First-principles data

Within rigid-ion Morse (force field), MnSnO₃ (R3c, rhombohedral) (at 2.5 GPa) is found to have a volume of 11.6 Å³ per atom. Experiment gives MnSnO3 (R-3) at ambient pressure a volume of 12.02 Å³/atom (diffraction).
TaVMoO8 (P1) was studied in DFT-PBEsol, where its volume equals 13.2 Å³ per atom.
CSi₃ (R3̄m, rhombohedral) was studied in DFT (LDA), where its volume equals 14.8 Å³ per atom.
Within PBE+U, Co7ZnO8 (Cm) is found to have a volume of 12.2 Å³ per atom.
InGa4P5 (R3m) was studied in PET-OMat-S (machine-learned potential), where its volume equals 22.0 Å³ per atom.
Within DFT-PBE, LiAgTa₂O₆ (R3, rhombohedral) (-3% biaxial strain in the (0001) plane) is found to have a volume of 11.4 Å³ per atom.
Li₂InScO₄ (P3̄m1, trigonal) was studied in DFT-PBE, where its volume equals 13.2 Å³ per atom.
Within revPBE, RhAl (P6̄m2, hexagonal) is found to have a volume of 14.5 Å³ per atom.
Within PBE+D3(BJ), ordered Hf₀.₂Ti₀.₈Se₂ (P3̄m1, trigonal) (+1.2% biaxial strain in the (0001) plane) is found to have a volume of 21.6 Å³ per atom.
LaSb₂FeO₆ (R3, rhombohedral) was studied in DFT-PBEsol (remark: doubtful), where its volume equals 14.6 Å³ per atom.
Within DFT-PBE, Ba2TiSnO6 (Pmm2) (+1.5% uniaxial strain along [001]) is found to have a volume of 14.1 Å³ per atom.
ordered In₀.₇₅Ga₀.₂₅Se (P3m1, trigonal) was studied in PBE+D3(BJ), where its volume equals 28.0 Å³ per atom.
Within DFT-PBE, NiPtAl₃ (P3m1, trigonal) is found to have a volume of 15.1 Å³ per atom.
Within DFT-PBEsol, ZrVS₄ (Pc, monoclinic) (spins ferromagnetic) is found to have a volume of 17.5 Å³ per atom.
Ti₂W₂AlC₃ (P3m1, trigonal) (-2% uniaxial strain along [0001]) was studied in DFT-PBE, where its volume equals 11.9 Å³ per atom.
Within DFT-PBEsol, ordered RuGe₀.₅Si₀.₅ (P2₁/m, monoclinic) is found to have a volume of 13.9 Å³ per atom.